{"formula": "rhombohedral Sn₂CGe", "sg": "R3m", "xc": "optB88-vdW", "DOS within ~0.2 eV of EF [states/eV per atom]": 0.193, "average Fermi velocity [10⁵ m/s]": 4.531}
{"formula": "InGa2Al3N6", "sg": "Cm", "xc": "GGA-PBEsol", "volume [Å³ per atom]": 11.5}
{"formula": "Mo2SSe2Te", "sg": "P21/m", "case": "+2.4% biaxial strain in the (001) plane, other dimensions held", "xc": "vdW-DF-cx", "theoretical minimum direct band gap [eV]": 1.053}
{"formula": "rhombohedral lithium titanium tungsten oxide Li₂TiWO₆", "sg": "R3", "xc": "GGA-PBE", "ΔHf [eV/atom]": -2.47}
{"formula": "monoclinic YLuSi₂O₇", "sg": "C2", "case": "-0.8% uniaxial strain parallel to [001]", "xc": "r2SCAN meta-GGA", "lattice constant a [angstrom]": 6.841, "unit-cell edge length b [angstrom]": 8.947, "lattice parameter c [angstrom]": 4.695, "D_calc [g cm⁻³]": 5.102, "mean NN distance [angstrom]": 1.736, "shortest Y–X distance (X in the first shell) [angstrom]": 2.240}
{"formula": "monoclinic Zn₂GeSiN₄", "sg": "Pc", "xc": "SevenNet-0 (machine-learned potential)", "volume [Å³ per atom]": 11.1}
{"formula": "rhombohedral LiHF₂", "sg": "R3̄m", "xc": "RPBE", "theoretical minimum direct band gap [eV]": 8.180}
{"formula": "aluminum nitride AlN", "case": "+2% uniaxial strain parallel to [112̄0]", "xc": "revPBE+D3(BJ)", "CBM effective mass [m₀]": 0.36}
{"formula": "tetragonal ordered GaAs₀.₈Sb₀.₂", "sg": "I4̄m2", "xc": "GFN1-xTB (tight binding)", "arithmetic mean of the Voigt and Reuss shear moduli [GPa]": 27.00, "Hill-averaged Young's modulus [GPa]": 69.78, "stiffness matrix element C11 [GPa]": 97.66, "stiffness matrix element C12 [GPa]": 26.78, "stiffness matrix element C13 [GPa]": 43.22, "stiffness matrix element C33 [GPa]": 81.69}
{"formula": "stannite Cu2CdSiTe4", "sg": "I-42m", "xc": "GGA-PBEsol", "lattice constant a [angstrom]": 6.103, "lattice parameter c [angstrom]": 11.79, "D_calc [g cm⁻³]": 5.884, "mean NN distance [angstrom]": 2.584, "experimental value": "a = 6.11 Å (tetragonal), density 5.8811 g/cm³ (tetragonal, calculated from X-ray cell)"}
{"formula": "hexagonal Hf₃Si₃N₈", "sg": "P6̄", "xc": "GGA-PBE", "stiffness matrix element C13 [GPa]": 94.56, "stiffness matrix element C33 [GPa]": 309.7, "stiffness matrix element C44 [GPa]": 33.43, "ν_VRH": 0.374, "longitudinal sound speed in the polycrystalline material [km/s]": 5.872, "transverse sound velocity vt of the polycrystalline aggregate [km/s]": 2.637}
{"formula": "orthorhombic tantalum niobium selenide TaNbSe₅", "sg": "Amm2", "xc": "GGA-PBE", "remark": "doubtful: it includes the strain energy of another functional's geometry", "ΔHf [eV/atom]": -0.40}
{"formula": "rhombohedral scandium indium gallium oxide Sc₂InGaO₆", "sg": "R3", "xc": "r2SCAN meta-GGA", "volume [Å³ per atom]": 11.5}
{"formula": "trigonal chromium molybdenum nitride CrMoN₂", "sg": "P3m1", "xc": "GGA-PBE", "remark": "doubtful", "D_calc [g cm⁻³]": 7.980, "mean NN distance [angstrom]": 2.086, "lattice constant a [angstrom]": 2.790, "lattice parameter c [angstrom]": 10.86, "⟨dNN⟩ (Cr site, 6-fold coordination) [angstrom]": 2.055}
{"formula": "rock-salt ZrN", "xc": "GGA-PBE", "stiffness matrix element C44 [GPa]": 121.0, "experimental value": "C44 138 GPa (295 K, neutron scattering)"}
{"formula": "hexagonal Pd-Ni-In compound PdNi₃In₂", "sg": "P6̄m2", "xc": "GGA-PBEsol", "theoretical Eg [eV]": 0.00}